Computed values

compound; symmetry; case; functional; remark; result; observed
orthorhombic Ga5Sb3Se3; Pmm2, orthorhombic; -; GLLB-SC; -; hole effective mass (harmonic mean over directions) 0.206 m₀; -
monoclinic Ta2Ti3; C2/m, monoclinic; -; EAM (force field); -; softest optical mode frequency at q = 0 (negative if unstable) 100.0 1/cm; -
monoclinic In4PbPd6Sn; C2/m, monoclinic; ε_biax = +1% in the (100) plane; r2SCAN; -; "density of states N(E) averaged over approximately EF ± 0.4 eV 0.300 states/eV per atom; strain-induced change in total energy 1.653 meV atom⁻¹; mean in-plane stress σ∥ (positive = tensile) 1.409 GPa"; -
Ta2WN3; P3; -; PBEsol; -; density of states N(E) averaged over approximately EF ± 0.4 eV 0.431 states/eV per atom; -
CoAu2Sn4; C2/m; -; r2SCAN; -; average of the 8 shortest interatomic distances from the Co site 2.639 angstrom; -
tetragonal GaTl2Zr; I4/mmm, tetragonal; -; OFR2; -; V/N 21 A^3/atom; -
rhombohedral Cl6PtSr; R-3m, rhombohedral; -; r²SCAN+D3(BJ); doubtful; hole effective mass (harmonic mean over directions) 3.031 m₀; -
hexagonal GaHgLa; P6_3/mmc, hexagonal; in the LaZnGa lattice; PBEsol; -; density of states N(E) averaged over approximately EF ± 0.2 eV 0.783 states/eV per atom; -
FeCo2PtN; P4/mmm; -; LDA; -; heat of formation -0.2 eV atom⁻¹; -
trigonal In3Ni2; P-3m1, trigonal; ε_[0001] = +1.2%, uniaxial; SCAN; -; density of states N(E) averaged over approximately EF ± 0.2 eV 0.302 states/eV per atom; -
rhombohedral In3Rh4Sc; R-3m, rhombohedral; +2.25% [1-100]/[0001] shear strain; HSE06; -; calculated bandgap energy 0.0 eV; -
Na2HgGeS4; I-42m; -; GW (G0W0@HSE06); -; calculated bandgap energy 3.0 eV; -
tetragonal Ga2MgTe4; P-42m, tetragonal; -; LDA; -; "absorption edge at α = 10 μm⁻¹ 1.778 eV; R(589 nm) 32.59 %; 589 nm refractive index 3.484; optical extinction coefficient at a wavelength of 589 nm 0.753; 193 nm refractive index 1.277; optical extinction coefficient at a wavelength of 193 nm 2.300"; -
In2BAl5N8; Cm; -; GW (G0W0@r²SCAN); -; calculated direct band gap 3.473 eV; -
cubic LiNbPtZn; F-43m, cubic; -; r2SCAN; -; effective mass of electrons 0.23 m₀; -
tetragonal Ca5Ga4Ge; P4/mmm, tetragonal; -; PBEsol; -; density of states N(E) averaged over approximately EF ± 0.2 eV 0.455 states/eV per atom; -
rhombohedral Mo3V4; R-3m, rhombohedral; -; PBEsol; -; V/N 14 A^3/atom; -
rhombohedral N5TiV2Zr2; R3m, rhombohedral; -; MACE-MPA-0 (machine-learned potential); -; "shear modulus (VRH average) 107.0 GPa; Young's modulus (Voigt–Reuss–Hill average) 278.0 GPa; elastic stiffness coefficient c11 360.4 GPa; elastic stiffness coefficient c12 150.2 GPa; elastic stiffness coefficient c13 171.8 GPa; elastic stiffness coefficient c33 367.9 GPa"; -
trigonal MoRu; P-3m1, trigonal; -; HSEsol; -; density of states N(E) averaged over approximately EF ± 0.2 eV 0.768 states/eV per atom; -
tetragonal Co5Pt4Ti; P4/mmm, tetragonal; -; r2SCAN; -; "R(589 nm) 61.24 %; 589 nm refractive index 2.708; optical extinction coefficient at a wavelength of 589 nm 3.768; 193 nm refractive index 1.318; optical extinction coefficient at a wavelength of 193 nm 1.962"; -
La3Ga5SnO14; P321; -3% biaxial strain in the (0001) plane; PBEsol; -; "strain-induced change in total energy 16.89 meV atom⁻¹; mean in-plane stress σ∥ (positive = tensile) -6.916 GPa"; -
monoclinic Al4CuRh; C2/m, monoclinic; -; LDA; -; heat of formation -0.4 eV atom⁻¹; -
Lu3Co2Zn; P4/mmm; -; HSE06; doubtful; "shear modulus (VRH average) 50.41 GPa; Young's modulus (Voigt–Reuss–Hill average) 121.6 GPa; elastic stiffness coefficient c11 135.8 GPa; elastic stiffness coefficient c12 28.73 GPa; elastic stiffness coefficient c13 43.88 GPa; elastic stiffness coefficient c33 115.1 GPa"; -
tetragonal AlCo3W2; P4/mmm, tetragonal; -; PBEsol+SOC; -; density of states N(E) averaged over approximately EF ± 0.2 eV 0.507 states/eV per atom; -
orthorhombic BaO5Ti2; Pnma, orthorhombic; ε_[010] = +1.6%, uniaxial; HSE06; -; calculated bandgap energy 4.4 eV; unstrained BaO5Ti2 (C2): band gap 3.4 eV (single crystal, optical absorption edge)
cubic Xe; Im-3m, cubic; external pressure of 1 GPa; HSE06+D3; -; "absorption edge at α = 10 μm⁻¹ 8.213 eV; R(589 nm) 4.876 %; 589 nm refractive index 1.567; optical extinction coefficient at a wavelength of 589 nm 0.000; 193 nm refractive index 1.774; optical extinction coefficient at a wavelength of 193 nm 0.000"; Xe (solid, Fm-3m) at ambient pressure: refractive index 1.49 (at 488 nm, 60 K)
hexagonal Ni3Ti4; P6/mmm, hexagonal; -; RPA@r²SCAN; -; heat of formation -0.3 eV atom⁻¹; -
monoclinic C6H3F3; C2/c, monoclinic; external pressure of 3 GPa; LDA; doubtful; hole effective mass (harmonic mean over directions) 3.186 m₀; -
tetragonal CaFH; P4/nmm, tetragonal; -; RPA@r²SCAN; -; heat of formation -2.4 eV atom⁻¹; -
orthorhombic BaO6PbTi2; Amm2, orthorhombic; -; PBEsol0; -; calculated direct band gap 3.765 eV; -
Ta2TiSiC4; P3m1; -1% biaxial strain in the (10-10) plane; PBEsol; -; V/N 13 A^3/atom; -
monoclinic BCuSSe; Cc, monoclinic; external pressure of 12 GPa; vdW-DF3-opt1; -; calculated direct band gap 1.148 eV; -